We ran MACE-MPA-0+D3(BJ) (machine-learned potential) on CClF3 [No. 36] (at 8 GPa) and found that its volume is 12.2 Å³ per atom.

We ran r2SCAN meta-GGA on HfRhCuAl [No. 216] and found that its volume is 15.1 Å³ per atom.

We ran PET-OMAD-S (machine-learned potential) on TaNb2W3 [Amm2] and found that its volume is 16.6 Å³ per atom.

When YPt3B2 [No. 191] is calculated with r2SCAN meta-GGA, the volume is 14.1 Å³ per atom.

We ran DFT (PBEsol) on CuInSb [P21/m] and found that its volume is 21.4 Å³ per atom.

When Pt2B [No. 58] is calculated with PET-MAD-S 1.6 (machine-learned potential), the volume is 13.1 Å³ per atom.

We ran AM05 on Ni3Sn [No. 139] and found that its volume is 12.4 Å³ per atom. Experiment gives Ni3Sn (Fm-3m) a volume of 13.37 Å³/atom (diffraction).

When Y2Ni3P4 [P-4m2] is calculated with r2SCAN meta-GGA, the volume is 15.1 Å³ per atom.

When NaMgAs [No. 216] is calculated with r2SCAN meta-GGA, the volume is 22.7 Å³ per atom. Measurements on NaMgAs (P4/nmm) find a volume of 23.26 Å³/atom (diffraction).

We ran DFT (PBEsol) on ilmenite-type MgGeO3 (-1.5% biaxial strain parallel to (10-10)) and found that its volume is 9.6 Å³ per atom. As measured, unstrained MgGeO3 (R-3) has a volume of 9.67 Å³/atom (diffraction).

We ran DFT (PBEsol) on NbV3Ni8 [No. 71] and found that its volume is 11.6 Å³ per atom.

When Au2In2Sb [No. 164] is calculated with PET-OMAD-S (machine-learned potential), the volume is 23.4 Å³ per atom.

We ran PET-OMat-S (machine-learned potential) on Nb2Cr3Mo [No. 166] (-1% biaxial strain parallel to (0001)) and found that its volume is 14.7 Å³ per atom.

We ran DFT (PBEsol) on Mg2Zn3O5 [I4/mmm] (+1% biaxial strain in the (001) plane) and found that its volume is 9.7 Å³ per atom.

When K2NaInF6 [No. 87] is calculated with SevenNet-l3i5 (machine-learned potential), the volume is 16.4 Å³ per atom.

We ran HSEsol on Sc2HfCu2 [No. 164] and found that its volume is 19.0 Å³ per atom.

We ran DFT (PBEsol) on Rb2Cs2Zn4AsP3 [No. 8] and found that its volume is 27.0 Å³ per atom.

When HfNi2P2 [No. 164] is calculated with DFT-LDA, the volume is 13.5 Å³ per atom.

When Cd2SSe [No. 160] is calculated with PET-MAD-S 1.6 (machine-learned potential), the volume is 27.0 Å³ per atom.

We ran DFT (PBEsol) on BaPbWO6 [P312] and found that its volume is 16.3 Å³ per atom.

We ran PET-MAD-S 1.6+D3(BJ) (machine-learned potential) on In2TeS4 [No. 12] and found that its volume is 25.7 Å³ per atom.

We ran PET-OMat-S (machine-learned potential) on KLiZnSe2 [I-4m2] and found that its volume is 24.0 Å³ per atom.

When CaCdF4 [No. 123] is calculated with PET-OMAD-S (machine-learned potential), the volume is 13.2 Å³ per atom.

When K4SiCN4 [C2/m] is calculated with rMS-RPBEl, the volume is 22.2 Å³ per atom.

We ran HSE06 hybrid DFT on Pd5Sn [No. 12] (+3% biaxial strain parallel to (010)) and found that its volume is 15.8 Å³ per atom.

When BeC2 [No. 136] is calculated with rev-vdW-DF2, the volume is 9.5 Å³ per atom.

We ran rev-vdW-DF2 on CsAuHgTe2 [No. 67] and found that its volume is 37.9 Å³ per atom.

When CaZnSbH [No. 156] is calculated with r2SCAN meta-GGA, the volume is 19.6 Å³ per atom.

When Ga3AlPAs3 [No. 38] is calculated with PET-OMAD-S+D3(BJ) (machine-learned potential), the volume is 21.5 Å³ per atom.

When AlGa3N2Sb2 [No. 156] is calculated with DFT-LDA, the volume is 17.6 Å³ per atom.

We ran HSE06 hybrid DFT on Cu2CdSiSSe3 [No. 8] (-0.8% strain applied along the [100] axis) and found that its volume is 21.8 Å³ per atom.

When Ta3Pt [No. 223] is calculated with BEEF-vdW, the volume is 17.6 Å³ per atom.